Calculated properties

Task: estimate the r2SCAN+rVV10 result for AgIn (space group R-3m) (+2% biaxial strain in the (0001) plane) (remark: doubtful).
Answer: average Fermi velocity 12.35 10⁵ m/s

Task: estimate the PBEsol result for PtCrO2 (space group R-3m) (remark: not the ground state).
Answer: average Fermi velocity 5.874 10⁵ m/s and maximum local spin moment 2.673 μB

Q: What does PBEsol give for CuInS$_{2}$ (copper indium sulfide) (space group R-3m)?
A: The average Fermi velocity is 3.911 10⁵ m/s.

Q: What does PBEsol give for RuCu$_{3}$ (space group Cmmm) (on the lattice of CoCu3)?
A: The average Fermi velocity is 5.077 10⁵ m/s.

Q: What does PBE give for MnCoPtNi (space group Pmmm) (remark: doubtful)?
A: The average Fermi velocity is 2.619 10⁵ m/s.

Task: estimate the LDA result for NbRu$_{2}$Ti (space group Fm-3m).
Answer: average Fermi velocity 3.224 10⁵ m/s

Q: What does LDA give for NiCu$_{3}$ (space group Pmmm)?
A: The average Fermi velocity is 5.013 10⁵ m/s.

Q: What does r²SCAN give for anti-CdI2-type tantalum hemicarbide (-2.4% biaxial strain in the (0001) plane) (remark: doubtful)?
A: The average Fermi velocity is 4.050 10⁵ m/s.

Q: What does r²SCAN give for HgSb$_{3}$ (space group I4/mmm)?
A: The average Fermi velocity is 10.55 10⁵ m/s.

Q: What does SCAN give for FeCoPtNi (space group Pmmm) (remark: doubtful)?
A: The average Fermi velocity is 5.366 10⁵ m/s.

Task: estimate the r²SCAN result for L12 trinickel silicide (+3.6% biaxial strain in the (111) plane, other dimensions held).
Answer: average Fermi velocity 1.646 10⁵ m/s

Q: What does SCAN give for AgTe$_{2}$Se (space group I4/mmm) (-4.5% uniaxial strain along [001])?
A: The average Fermi velocity is 7.362 10⁵ m/s and the uniaxial normal stress (compression negative) is -3.768 GPa.

Q: What does WC give for rock-salt silver fluoride (space group Fm-3m)?
A: The average Fermi velocity is 2.038 10⁵ m/s.

Q: What does PBE give for SnAl$_{2}$ (space group P-3m1) (on the lattice of GaAl2) (remark: doubtful)?
A: The average Fermi velocity is 13.36 10⁵ m/s.

Q: What does r²SCAN give for NiNbMo$_{2}$ (space group Fm-3m) (on the lattice of TiNbMo2) (remark: doubtful)?
A: The average Fermi velocity is 2.151 10⁵ m/s.

Q: What does rSCAN give for AuGaNBr (space group R3m) (remark: doubtful)?
A: The average Fermi velocity is 2.448 10⁵ m/s.

Task: estimate the PBEsol result for HfN (hafnium nitride) (space group P6$_{3}$/mmc) (remark: doubtful).
Answer: average Fermi velocity 5.011 10⁵ m/s

Q: What does WC give for HfZrN2 (space group P-6m2) (+0.5% uniaxial strain along [1-100]) (remark: doubtful)?
A: The average Fermi velocity is 4.678 10⁵ m/s.

Q: What does PBE give for FeRhAl$_{2}$ (space group Fm-3m)?
A: The average Fermi velocity is 3.942 10⁵ m/s, the G$_{H}$ is 111.3 GPa, the Young's modulus (Voigt–Reuss–Hill average) is 279.4 GPa, the elastic tensor component C$_{11}$ is 314.4 GPa, the elastic tensor component C$_{12}$ is 127.8 GPa and the elastic tensor component C$_{44}$ is 125.2 GPa.

When Sb (A7, R-3m) at ambient pressure is measured, the shear modulus is 20.7 GPa. When Sb (R-3m) at ambient pressure is measured, the Young's modulus is 80 GPa (293 K).
Task: estimate the PBE result for Sb (space group Pm-3m) (at 1 GPa).
Answer: average Fermi velocity 15.96 10⁵ m/s, G$_{H}$ 23.21 GPa, Young's modulus (Voigt–Reuss–Hill average) 61.81 GPa, elastic tensor component C$_{11}$ 150.4 GPa, elastic tensor component C$_{12}$ 16.59 GPa and elastic tensor component C$_{44}$ 9.24 GPa

Task: estimate the PBEsol result for NaAs (space group P4/mmm).
Answer: average Fermi velocity 11.15 10⁵ m/s

Experiment gives NiCl2 (R-3m) an ordered moment of 2.11 μB (for Ni).
Task: estimate the rev-vdW-DF2 result for NiCl2 (space group Fm-3m).
Answer: average Fermi velocity 1.673 10⁵ m/s, maximum local spin moment 1.367 μB and energy relative to the R-3m phase 546.0 meV/atom

Task: estimate the PBEsol result for SiGe (space group P6$_{3}$/mmc).
Answer: average Fermi velocity 11.66 10⁵ m/s

Q: What does WC give for B2 AlCo (space group Pm-3m)?
A: The average Fermi velocity is 3.003 10⁵ m/s.